Calculated properties

- HoVO4 (space group I41/amd): revTPSS modulus of elasticity in shear (isotropic) 51.1 GPa, E$_{iso}$ 136 GPa, orientation-averaged Poisson's ratio 0.334, C11 247 GPa, C12 49.0 GPa, C13 85.9 GPa; vs experiment: C11 = 246.4 GPa
- δ-dinickel silicide: HSEsol, Reuss's bound, as under hydrostatic pressure bulk modulus B$_{0}$ 201 GPa; vs experiment: bulk modulus = 147 GPa (Pbnm, third-order Birch-Murnaghan fit to 75 GPa, X-ray diffraction)
- Cd$_{12}$Ge$_{17}$B$_{8}$O$_{58}$ (space group P-4, tetragonal): LDA E$_{form}$ -2.00 eV per atom
- carbon (C) (space group Fd-3m, cubic): optB86b-vdW V/N 5.7 Å^3/atom; vs experiment: volume = 5.67 Å³/atom (293 K, diffraction)
- magnesium aluminium oxide spinel: SCAN longitudinal sound velocity 9.87 km s⁻¹, shear sound velocity 5.48 km s⁻¹, T$_{D}$ 850 K; vs experiment: longitudinal speed of sound = 9.82 km/s (Voigt-Reuss-Hill average of measured elastic constants), transverse speed of sound = 5.68 km/s (spinel, mean value for mineral), Debye temperature = 862 K (300 K, from elastic constants, derived from measured elastic moduli at T)
- ferruccite (sodium borofluoride): BLYP E$_{form}$ -3.03 eV per atom; vs experiment: formation enthalpy = -1844 kJ/mol
- O'3-sodium nickel dioxide (space group C2/m, monoclinic): r²SCANh modulus of elasticity in shear (isotropic) 86.2 GPa, E$_{iso}$ 213 GPa, orientation-averaged Poisson's ratio 0.236, C11 229 GPa, C12 77.9 GPa, C13 61.8 GPa
- EuZn$_{2}$P$_{2}$ (space group P-3m1, trigonal): r²SCAN lattice parameter along the a axis 4.059 Å, c-axis lattice parameter 6.890 Å; vs experiment: a = 4.086, c = 7.006 Å (single crystal, 293 K, single-crystal XRD)
- CsTmCdTe$_{3}$ (space group Cmcm, orthorhombic): optB88-vdW E$_{form}$ -1.11 eV per atom
- cupric sulfate (CuSO$_{4}$) (space group Pnma, orthorhombic): AM05 site-resolved spin magnetic moment of Cu 0.52 μ_B; vs experiment: ordered moment = 1 μB (for Cu, roughly, by neutron diffraction)
- TiFe (space group Pm-3m): HSEsol net magnetic moment μ 0.32 Bohr magnetons per atom
- antifluorite dipotassium selenide: GGA-PBE E$_{form}$ -1.11 eV per atom; vs experiment: formation enthalpy = -375 kJ/mol, or -1.3 eV/atom (cubic)